First-principles data

When BaO8SeV2 (Pnma) is measured, a = 13.929, b = 5.379, c = 8.985 Å (296 K, diffraction, on the paper's own axes). B3LYP gives BaO₈SeV₂ (Pnma) an a-axis lattice constant of 14.341 Å, a b-axis lattice constant of 5.395 Å and a c-axis lattice parameter of 9.352 Å.

DFT (LDA) predicts that Ce₇Ni₃ (P6₃mc) (remark: it relaxed far from the starting structure) has an a-axis lattice constant of 9.149 Å and a c-axis lattice parameter of 5.821 Å.